compound & space group & functional & formation energy per atom [eV per atom] & observed \\
\hline
zinc blende aluminum nitride & - & r²SCANh & -1.6 & AlN (P63mc): formation enthalpy = -318 kJ/mol (298 K, Kubaschewski thermochemical tables) \\
CrSb2 & Pnnm & r²SCAN, corrected for spin-orbit coupling & -0.1 & - \\
barium nickel tantalate (Ba$_3$NiTa$_2$O$_9$) & P-3m1 & r²SCAN+D3 & -3.1 & - \\
δ′-LiAl$_3$ & - & DFT (r2SCAN) & -0.1 & - \\
Ga$_2$Sn$_2$S$_5$ & Pna2$_1$ & r²SCAN+D4 & -0.7 & - \\
beta-barium orthotitanate & - & LAK & -3.3 & formation enthalpy = -2233.4 kJ/mol (monoclinic, 298 K) \\
defect chalcopyrite zinc thiogallate & I-4 & PBE0 & -0.9 & - \\
Yb$_2$Ni$_{12}$P$_7$ & P-6 & HSE06, corrected for spin-orbit coupling & -0.7 & - \\
ferroelectric LiTaO3 & R3c & DFT-PBEsol & -2.8 & formation enthalpy = -1416 kJ/mol, or -2.935 eV/atom (rhombohedral, powder, 298 K, oxide melt solution calorimetry with thermochemical cycle) \\
γ′-trinickel aluminide & Pm-3m & r²SCAN0 & -0.4 & formation enthalpy = -153 kJ/mol (298 K, Knudsen effusion mass spectrometry) \\
CrS & C2/c & r²SCAN0 & -1.2 & formation enthalpy = -155.6 kJ/mol, or -0.8063 eV/atom (monoclinic, 298 K) \\
polydymite (trinickel tetrasulfide) & - & revPBE & -0.3 & formation enthalpy = -301.11 kJ/mol (298 K) \\
vacancy-ordered double perovskite cesium hexaiodotellurate & - & DFT (LDA) & -0.8 & - \\
monoclinic CuF2 & P21/c & DFT-PBEsol & -1.5 & formation enthalpy = -1.875 eV/atom (298 K) \\
cubic Laves phase GdRh$_2$ & - & PET-OMATPES (a learned potential that was trained on r²SCAN), at its own relaxed structure and not DFT's & -0.7 & formation enthalpy = -196 kJ/mol, or -0.678 eV per atom (give or take 0.017, by direct synthesis calorimetry) \\
lacunar spinel GaV$_4$Se$_8$ & F-43m & SCAN & -0.9 & - \\
spinel disodium tungstate & - & vdW-DF2 & -2.5 & formation enthalpy = -1547 kJ/mol \\
molybdenum tribromide (MoBr$_3$) & Pmmn & PBE+D3 & -0.5 & MoBr3 (phase not stated): formation enthalpy = -284 kJ/mol (298 K) \\
Heusler Ru$_2$TiSn & Fm-3m & rVV10 & -0.5 & - \\
tetragonal LaC2 & I4/mmm & revTPSS & -0.3 & formation enthalpy = -17 kcal/mol (298 K) \\
kesterite CZGSe & - & MS2 & -0.3 & - \\
copper oxysulfate (Cu$_2$O(SO$_4$)) & C2/m & LAK & -1.2 & formation enthalpy = -917 kJ/mol (powder, 298.15 K, HCl solution calorimetry) \\
L12 YPt3 & Pm-3m & B3LYP & -1.2 & formation enthalpy = -348 kJ/mol (give or take 0.021, by direct synthesis calorimetry) \\
AlB2-type HfB2 & P6/mmm & RPBE & -1.0 & formation enthalpy = -336.6 kJ/mol (hexagonal, 298 K) \\